First-principles data

| compound | space group | system | theory | remark | result | expt. |
|---|---|---|---|---|---|---|
| CoRu3Y2 | #166 | substitutional hafnium impurity at the yttrium site, 12.5% Hf-doped | r²SCAN | - | lattice parameter a 5.264 Å; c 12.71 Å; avg. dopant–NN distance (16 neighbors) 3.065 Å; volumetric strain based on volume per atom -1.305 % | - |
| A15 InNb3 | - | substitutional tantalum impurity at the indium site, site fraction 1/8 | GGA-PBEsol | - | DOS within ~0.4 eV of EF 1.165 states/eV per atom | - |
| Pb5Sn2Se7 | P-1 | - | GGA-PBEsol | - | lattice parameter a 6.060 Å; cell length b 7.422 Å; c 9.585 Å | - |
| Sr2Ag3AlSn4 | P-4m2 | neutral Al-on-Sn antisite (site 3 of 3), 30-atom cell, from the pure elements | r²SCAN | - | energy of formation 0.37 eV | - |
| AgAuHf | #107 | neutral gold vacancy, 27-site supercell, all Δμ = 0 relative to the elemental phases | r²SCAN | - | energy of formation 1.95 eV | - |
| Pb7MgS8 | #12 | - | HSE | - | computed band gap 1.17 eV | - |
| D019 Ti3In | P63/mmc | Zn substituting for In, 1 in 6 | HSE | - | substitution energy E_sub 0.57 eV | - |
| lithium hexafluorovanadate(III) | #15 | neutral vanadium on the lithium site (site 5 of 5), 60-atom supercell | r²SCAN | - | average nearest-neighbor outward relaxation at the defect site 0.007 Å; maximum atomic displacement in the host lattice 0.239 Å | - |
| ZnAuMg6 | #12 | - | GGA-PBEsol | - | DOS within ~0.4 eV of EF 0.355 states/eV per atom | - |
| copper metasilicate | #51 | substitutional germanium impurity at the copper site, site fraction 1/6 | DD-r²SCANH | not the ground state; doubtful | computed maximum bandgap in the neighbourhood of the Fermi energy 4.704 eV | undoped CuSiO3 (dehydrated dioptase, R-3): band gap 3.52 eV (powder, 300 K, UV-VIS reflectance) |
| NbRu5Si4 | P4/mmm | - | GGA-PBEsol | doubtful | DOS within ~0.2 eV of EF 0.362 states/eV per atom | - |
| Rh2Ti2La | #139 | substitutional lutetium impurity at the lanthanum site, site fraction 1/5 | PET-OMAD-S (machine-learned potential) | - | substitution energy E_sub 0.20 eV | - |
| double perovskite La2LiSbO6 | - | neutral lithium vacancy, 40-site supercell, all Δμ = 0 relative to the elemental phases | WC | doubtful: it includes the strain energy of another functional's geometry | energy of formation 5.58 eV | - |
| CrRb2CsF6 | #225 | - | PET-OMat-S (machine-learned potential) | - | volume 21.3 Å3/atom | - |
| CoK2S2 | #72 | - | HISS | not the ground state | computed maximum bandgap in the neighbourhood of the Fermi energy 3.477 eV; computed energy gap between occupied and unoccupied states 3.477 eV; max. atomic spin moment ms 2.632 μB | - |
| SnTi5 | #65 | - | GGA-PBEsol | - | volume 17.2 Å3/atom | - |
| Zr2AgZn6 | P6/mmm | - | GGA-PBEsol | - | formation energy from the elements -0.21 eV per atom | - |
| Co4Pd | R-3m | (11-20) surface, 6.3 Å film | HSEsol | - | E_vac − EF 4.50 eV | - |
| ZnPt6Sb | #225 | - | r²SCAN | - | DOS within ~0.4 eV of EF 0.531 states/eV per atom | - |
| chromium disulfide | #160 | 2D sheet, layer count 1 | LAK | - | computed smallest direct gap 0.986 eV | - |
| MoTi2Sb(110) surface | #123 | film thickness 9.6 Å | r²SCAN | - | E_vac − EF 4.34 eV | - |
| cobalt aluminide(11-20) surface | #156 | film thickness 5.3 Å | HSE | doubtful | DOS within ~0.2 eV of EF 0.235 states/eV per atom; spin polarization near EF 24.46 % | - |
| Y3Se2 | R-3m | - | PET-OMAD-S (machine-learned potential) | - | volume 25.5 Å3/atom | - |
| Sc4Rh8TlInAl2 | I4/mmm | - | PET-OMAD-S (machine-learned potential) | - | isotropic shear modulus μ (Hill approximation) 74.72 GPa; modulus of elasticity (Hill average) 194.2 GPa; maximum zone-centre vibrational frequency of the computational cell 322.4 1/cm; mixing energy relative to Sc2Rh4InAl and Sc2Rh4TlAl in the P4/mmm structure 0.051 meV atom⁻¹; Poisson's ratio νH in the Hill approximation 0.299; longitudinal sound speed in the polycrystalline material 5.304 km s⁻¹ | - |
| Sc5As4Se | Immm | (010) surface, 10.8 Å film | r²SCAN | - | surface formation energy 0.69 J/m² | - |
| HfZr2Se2Te4 | Cm | - | r²SCAN+D3(BJ) | - | formation energy from the elements -1.20 eV per atom | - |
| CrCoCu2O4 | #12 | substitutional gallium impurity at the chromium site, site fraction 1/4 | sX-LDA | - | computed maximum bandgap in the neighbourhood of the Fermi energy 3.420 eV; computed energy gap between occupied and unoccupied states 3.420 eV; net spin magnetisation per cell 3 μB; max. atomic spin moment ms 3.096 μB | - |
| PtPdCaGe2(100) surface | #119 | film thickness 8.6 Å | r²SCAN+SOC | - | surface formation energy 0.99 J/m² | - |
| InGaPSb | I212121 | Si substituting for P, 1 in 8 | LDA | - | computed energy gap between occupied and unoccupied states 0.000 eV | - |
| CaMg2Cu2 | I4/mmm | (100) surface, 6.2 Å film | HSE | - | DOS within ~0.2 eV of EF 0.403 states/eV per atom | - |
| hcp Au | P63/mmc | - | GGA-PBEsol | - | volume 17.3 Å3/atom | volume 17.77 Å³/atom (diffraction) |
| Cr2Pd3Pt5 | Pm | - | LDA | not the ground state | DOS within ~0.4 eV of EF 1.201 states/eV per atom; max. atomic spin moment ms 0.002 μB | - |